With optB88-vdW, we obtain for rhombohedral NbBiAg2O6 (R-3, No. 148) (remark: doubtful: the gap is so narrow that the bands may be crossed or inverted) a computed E_g (direct) of 0.274 eV.

Calculations on tetragonal CuCoAl2 (P4/mmm, No. 123) (+1.6% strain applied along the [110] axis) with LDA yield a lowest optical phonon frequency at Γ (imaginary shown as negative) of 161.6 cm^-1.

Calculations on hexagonal SiO2 (P6_222, No. 180) (-2% equibiaxial strain in (11-20)) with r2SCAN (remark: doubtful) yield a reciprocal of the direction-averaged inverse hole effective mass of 2.435 mₑ and an E_strain of 8.075 meV/atom.

With PBE, we obtain for monoclinic SrBa3O2I4 (Cm, No. 8) a conduction-band effective mass of 0.59 mₑ.

With PBE, we obtain for cubic GeSiO4 (F-43m, No. 216) a volume per atom of 19.3 Å3/atom.

Calculations on monoclinic AlB5P6 (Cm, No. 8) with SevenNet-l3i5 (machine-learned potential) yield a modulus of rigidity (Hill average) of 85.23 GPa, an E_Hill of 218.4 GPa, a Poisson's ratio (Voigt–Reuss–Hill average) of 0.281, a Vickers hardness (empirical model) of 12.87 GPa, an isotropic aggregate V_P of 9.802 km/s and a transverse sound velocity v_t of the polycrystalline aggregate of 5.408 km/s.

With RPBE, we obtain for cubic Ta2Co (Fm-3m, No. 225) a formation enthalpy of 0.31 eV/atom.

With HSE06, we obtain for moschelite (HgI) a computed band gap of 2.25 eV. In experiments on it, the band gap is 2.37 eV (at 300 K, by optical absorption, on a single crystal).